{"compound": "CuAu-I-type PtMn", "lab value": "volume = 13.79 Å³/atom (diffraction)", "method": "MACE-MPA-0 (machine-learned potential)", "remark": "doubtful: it relaxed to a cell whose proportions differ from the given one's by over 8%", "volume [Å³/atom]": 15.0}